Simulation summary

* Eu4Hf13N21 (C2/m): DFT-r2SCAN (remark: the magnetic order is undecided) net spin moment 0.0 μB/atom
* Al$_{4}$Sb$_{2}$Te$_{3}$ (Imm2, no. 44): r2SCAN+rVV10 incompressibility 38 GPa
* Nd$_{2}$CoO$_{4}$ (I4/mmm, no. 139), (103)-oriented surface: DFT-r2SCAN (remark: 4f levels left out) ionization potential (IP) 4.8 eV
* magnesium metagermanate (R3c, no. 161): DFT-r2SCAN average volume per atom 9 Å^3/atom; vs measured: MgGeO3 (C2/c): volume 10.88 Å³/atom (293 K, diffraction)
* sodium bismuth sulfide (I4$_{1}$/amd, no. 141): G0W0 from r2SCAN (with r2SCAN's spin-orbit coupling added) calculated minimum direct band gap (G0W0+SOC) 0.50 eV, calculated G₀W₀+SOC gap difference E$_{g}$(direct) − E$_{g}$(fundamental) 0.00 eV
* TiTa5Re10N24 (C2/m): DFT-r2SCAN (remark: the magnetic order is undecided) net spin moment 0.0 μB/atom
* Rb2CeO3 (C2/m): DFT-r2SCAN average volume per atom 19 Å^3/atom
* LaOs$_{3}$IrAs$_{12}$ (R-3, no. 148): DFT-r2SCAN average volume per atom 19 Å^3/atom
* WTeSe (P2$_{1}$/m, no. 11): r2SCAN+rVV10 D$_{calc}$ 9.04 g/cm^3, decomposition energy (negative if stable) 14 meV/atom, cohesive energy 4.88 eV/atom, electronic density of states at the Fermi level N(E$_{F}$) 0.20 per eV per atom
* Y$_{4}$N$_{2}$Po$_{3}$ (C2/m, no. 12): DFT-HSE06 calculated direct band gap 1.22 eV, calculated band gap with SOC 0.24 eV
* V$_{2}$Bi (I4/mmm, no. 139): DFT-r2SCAN net spin moment 0.0 μB/atom
* La2Hf3 (Cmcm): DFT-r2SCAN average volume per atom 29 Å^3/atom